Calculated properties

When CdAs2O6 (P-31m) is measured, the volume is 10.91 Å³/atom (293 K, diffraction). With PET-OMat-S (machine-learned potential), we obtain for CdAs2O6 (space group P-31m) a volume of 12 Å³ per atom.
With mBJ, we obtain for Pb3HfTi2O9 (space group P-3m1, #164) an electron effective mass of 0.93 electron masses.
With RPBE, we obtain for Ba (space group P63/mmc) (remark: doubtful) a mean Fermi velocity of 1.901 10⁵ m/s.
Experiment gives SiC (P63mc) a volume of 10.34 Å³/atom (diffraction). Calculations on wurtzite silicon carbide (started as wurtzite) with PET-OMAD-S (machine-learned potential) yield a volume of 10 Å³ per atom.
With LDA, we obtain for CuZn3O4 (space group C2/m) (-1.5% biaxial strain in the (001) plane, other dimensions held) a magnetic moment of 0.1 μB per atom.
With rigid-ion Morse (force field), we obtain for Zn2SnSiO6 (space group R3, #146) (remark: without LO-TO splitting) a highest zone-center phonon of 835 cm⁻¹.
With LAK, we obtain for NbWAl10 (space group P312) (+3% biaxial strain in the (0001) plane) a density of states within about 0.4 eV of the Fermi level of 0.277 states/eV per atom.
With rev-vdW-DF2, we obtain for HfSSe (space group P2/m, #10) (+1.5% biaxial strain in the (100) plane) a volume of 24 Å³ per atom.
With PBE, we obtain for CuPt-ordered Ga2AsSb a formation energy of -0.2 eV per atom.
With PBEsol, we obtain for BaSnTe2 (space group R-3m, #166) an elastic constant C33 of 58.26 GPa and an elastic constant C44 of 34.68 GPa.
With PBEsol, we obtain for ZrHf3O8 (space group Cmmm, #65) a volume of 13 Å³ per atom.
Calculations on LaAl2Ge2 (space group P-3m1, #164) with LAK (remark: doubtful: it includes the strain energy of another functional's geometry) yield a formation energy of -0.4 eV per atom.
Calculations on NaAuO (space group P4/mmm, #123) with WC (remark: without LO-TO splitting) yield a highest zone-center phonon of 600 cm⁻¹.
With PBEsol, we obtain for In2GaP3 (space group Imm2, #44) a formation energy of -0.3 eV per atom.
Calculations on InAlSe3 (space group R-3, #148) with PBEsol (remark: without LO-TO splitting) yield a highest zone-center phonon of 308 cm⁻¹.
Calculations on Be3CdO4 (space group Pm) (-1.5% biaxial strain in the (001) plane) with PBEsol yield a volume of 9 Å³ per atom.
Calculations on HfZr3N4 (space group P-3m1) (P-3m1 order with 25% unlike pairs) with PET-OMat-S (machine-learned potential) yield a formation energy of -1.8 eV per atom.
With GFN1-xTB (tight binding), we obtain for 1T-ZrSe2 (space group P-3m1) (remark: doubtful: it relaxed to a cell whose proportions differ from the given one's by over 8%) a volume of 24 Å³ per atom.
With PBE, we obtain for MgZnO2 (space group R3m, #160) (-4.5% biaxial strain in the (0001) plane, other dimensions held) an energy relative to the unstrained cell of 51.06 meV/atom and a mean in-plane stress, positive in tension of -15.82 GPa.
Calculations on Ga3AlN3As (space group P3m1, #156) with TPSS (remark: doubtful: it includes the strain energy of another functional's geometry) yield a formation energy of -0.4 eV per atom.
Calculations on AuIn4 (space group Ccce) (+2% biaxial strain in the (010) plane) with r2SCAN yield a density of states within about 0.2 eV of the Fermi level of 0.374 states/eV per atom and a mean in-plane stress, positive in tension of 1.206 GPa.
Calculations on Cd3HgSeTe3 (space group R3m, #160) with PBEsol yield a formation energy of -0.3 eV per atom.
Calculations on a two-dimensional (2D) nanosheet of germanium monosulfide (GeS) with GLLB-SC yield a computed smallest direct gap of 2.402 eV.
Calculations on tungsten trisulphide (WS3) (space group P4/ncc, #130) with PBE0 yield a computed smallest direct gap of 2.102 eV.
Calculations on CaBaTi2O6 (space group P4mm, #99) (on the lattice of CaPbTi2O6) with HSE06 yield a computed smallest direct gap of 3.913 eV.
Calculations on Ti8C5 (space group R-3m, #166) with PBE yield a density of states within about 0.4 eV of the Fermi level of 0.510 states/eV per atom.
Calculations on SbAuS3 (space group C2/c, #15) with PET-MAD-S 1.6+D3(BJ) (machine-learned potential) yield a formation energy of -0.1 eV per atom.
With HSE06, we obtain for Cd4SeSTe2 (space group Pm) (+2.4% biaxial strain in the (001) plane, other dimensions held) a computed smallest direct gap of 0.539 eV.
Calculations on copper aluminum telluride (CuAlTe2) (space group P3m1, #156) with SevenNet-0 (machine-learned potential) yield a lowest optical phonon at the zone centre (negative if imaginary) of 47.52 cm⁻¹.
Calculations on FeCo3PtNi3 (space group P4mm, #99) with BLYP yield a magnetic moment of 1.3 μB per atom.
With RPBE, we obtain for Na3Cu5O4 (space group Cm, #8) a computed band gap of 0.9 eV.
With PBEsol, we obtain for La2Co3Cu3 (space group Pmmm, #47) (remark: doubtful) a density of states within about 0.2 eV of the Fermi level of 0.615 states/eV per atom.